CsTa3O6(SeO3)2 (P-3m1) by LDA => theoretical band-gap energy 2.6 eV
Ag2GeS3 (Cmc21) by LAK => theoretical band-gap energy 1.3 eV [experiment: band gap = 1.98 eV (optical absorption edge)]
demicheleite-(I) (BiSI) (Pnma), on the r2SCAN+rVV10 structure by evGW0 => theoretical band-gap energy 2.8 eV [experiment: band gap = 1.63 eV (band-edge photoluminescence peak at room temperature)]
pyrite-type osmium disulfide (Pa-3), geometry optimized with r2SCAN by HISS => theoretical band-gap energy 1.1 eV [experiment: optical gap = 2.0 eV (pyrite, polycrystal)]
orthorhombic barium bromide, geometry optimized at the r²SCAN+rVV10 level by DD-r2SCANH with spin-orbit coupling => theoretical band-gap energy 6.4 eV
zircon-type yttrium arsenate (I41/amd) by HSE06 => theoretical band-gap energy 6.2 eV
omeiite (OsAs2), geometry optimized with r2SCAN by HSE06 => theoretical band-gap energy 1.3 eV [experiment: optical gap = 0.9 eV (300 K, direct)]
zinc diarsenide (P21/c) by r2SCANh => theoretical band-gap energy 1.0 eV [experiment: band gap = 0.92 eV]
ZnAs (Pbca) by r2SCANh => theoretical band-gap energy 1.1 eV [experiment: band gap = 0.9 eV (diffuse reflectance)]
Ba3GeS5 (Pnma) by r2SCAN0 => theoretical band-gap energy 4.2 eV [experiment: band gap = 3.0 eV (orthorhombic, single crystal)]
Ag2In2GeSe6 (Cc) by HSEsol => theoretical band-gap energy 1.3 eV [experiment: optical gap = 1.55 eV (single crystal, 300 K)]
bismuth thiophosphate (Ibca) by MS2 => theoretical band-gap energy 1.8 eV
CsLu7S11 (Cmce) by r2SCANh => theoretical band-gap energy 2.9 eV
Rb3Nb2AsSe11 (Cc), geometry optimized at the r²SCAN+rVV10 level by HSE06 with spin-orbit coupling => theoretical band-gap energy 1.9 eV
antifluorite sodium telluride, geometry optimized at the r²SCAN+rVV10 level by HISS => theoretical band-gap energy 3.3 eV
Na3VB6O13 (P212121) by PBE (remark: it relaxed far from the starting structure) => theoretical band-gap energy 3.5 eV